First-principles data

crystal & symmetry & case & experimental value & theory & remark & mean atomic volume [A^3/atom] \\
\hline
rhombohedral KNbO$_{3}$ & #160 & - & KNbO3 (P4mm): volume 12.98 Å³/atom (diffraction) & PBE & - & 13.4 \\
triclinic PbC$_{2}$O$_{4}$ & #2 & - & - & rev-vdW-DF2 & - & 13.2 \\
Sr2ZrTiO6 & Pmm2 & - & - & PBEsol+U & - & 13.2 \\
27R-SiC & #160 & - & volume 10.34 Å³/atom (27-layer polytype, diffraction) & Tersoff (force field) & - & 9.8 \\
rhombohedral ordered AlP$_{0.5}$As$_{0.5}$ & #160 & ε$_{biax}$ = +0.75% in the (0001) plane & - & GFN1-xTB (tight binding) & - & 21.7 \\
B2 YZn & #221 & - & volume 22.56 Å³/atom (diffraction) & RPBE & - & 23.8 \\
orthorhombic ordered Hf$_{0.25}$Ti$_{0.75}$Si & #31 & ε$_{biax}$ = -1.5% in the (001) plane & - & PET-MAD-S 1.6 (machine-learned potential) & - & 15.0 \\
rhombohedral ordered Mg$_{0.2}$Zn$_{0.8}$S$_{0.6}$Se$_{0.4}$ & #160 & [1$\bar{1}$00] axis strained uniaxially by +1.2% & - & AM05 & - & 22.0 \\
tetragonal WCoCuAl & #99 & - & - & MACE-MPA-0 (machine-learned potential) & doubtful: it relaxed to a cell whose proportions differ from the given one's by over 8% & 13.0 \\
orthorhombic ordered Hf$_{0.5}$Zr$_{0.5}$Si$_{2}$ & #51 & ε$_{biax}$ = +0.5% in the (010) plane & - & PBE & - & 16.7 \\
trigonal GaBP$_{2}$ & #156 & - & - & PBE+D3(BJ) & - & 15.8 \\
SnPI & P3m1 & - & - & vdW-DF2 & - & 33.6 \\
monoclinic AuGaSTe & #6 & - & - & PET-OMat-S (machine-learned potential) & - & 28.5 \\
monoclinic Al$_{6}$AsP$_{2}$Sb$_{3}$ & #8 & [001] axis strained uniaxially by -1.6% & - & PET-OMAD-S (machine-learned potential) & - & 24.8 \\
rhombohedral ordered MgSe$_{0.5}$Te$_{0.5}$ & #160 & - & - & LDA & - & 29.3 \\
FeB-type HfSi & #62 & - & volume 16.97 Å³/atom (diffraction) & PBEsol & - & 16.7 \\